First-principles data

## 2H-InAgO$_{2}$
PBEsol results
Hill shear modulus: 31.74 GPa
VRH-averaged elastic modulus E: 87.72 GPa
stiffness matrix element C11: 170.8 GPa
stiffness matrix element C12: 72.53 GPa
stiffness matrix element C13: 90.33 GPa

## AlBN2 (P-4m2), +4.5% shear strain between [001] and [100]
LDA results
m$_{e}$*: 0.42 m_0

## hcp Mg
r²SCAN results
atomic volume: 22.6 Å³ per atom
observed: volume 23.24 Å³/atom (diffraction)

## Mo$_{3}$Ta (P4/mmm, tetragonal)
r²SCAN results
bulk resistivity at room temperature: 4.6 μΩ-cm

## scheelite WSrO$_{4}$
LDA results
atomic volume: 13.7 Å³ per atom

## BeTe (F-43m)
HSE06 results
calculated minimum direct band gap: 4.487 eV
observed: smallest direct gap 4.1 eV (298 K)

## InSc$_{2}$N$_{3}$ (I4/mmm, tetragonal)
PET-OMAD-S (machine-learned potential) results
atomic volume: 11.6 Å³ per atom

## K7LiS4 (P-43m)
PBEsol results
m$_{e}$*: 0.35 m_0

## Mo$_{2}$Ti (I4/mmm, tetragonal)
PBEsol results
bulk resistivity at room temperature: 8.4 μΩ-cm

## Mg$_{3}$CaS$_{4}$ (Pm-3m, cubic)
PBE results
hole effective mass (harmonic mean over directions): 0.473 m_0
ΔH$_{mix}$ relative to CaS (Fm-3m) and MgS (Fm-3m): 62.20 meV/atom

## w-AlN, at a pressure of 1.5 GPa
PBEsol on HSE06 bands + SOC results
μ$_{n}$ (directional avg., T = 300 K): 776.3 cm² V⁻¹ s⁻¹
basal-plane electron mobility at room temperature: 899.9 cm² V⁻¹ s⁻¹
electron mobility along the c axis at room temperature: 529.1 cm² V⁻¹ s⁻¹
isotropically averaged hole mobility (T = 300 K): 68.00 cm² V⁻¹ s⁻¹
basal-plane hole mobility at room temperature: 26.84 cm² V⁻¹ s⁻¹
μ$_{h}$ (∥ c, 300 K): 150.3 cm² V⁻¹ s⁻¹
observed: AlN (P63mc) at ambient pressure: electron mobility 426 cm²/(V s), hole mobility 14 cm²/(V s) (298 K); AlN (wurtzite, P63mc) at ambient pressure: hole mobility 14 cm²/(V s) (300 K, intrinsic), hole mobility 14 cm²/(V s) (highest value)

## WHfC (P3m1, trigonal)
PBEsol results
remark: doubtful
bulk resistivity at room temperature: 90.9 μΩ-cm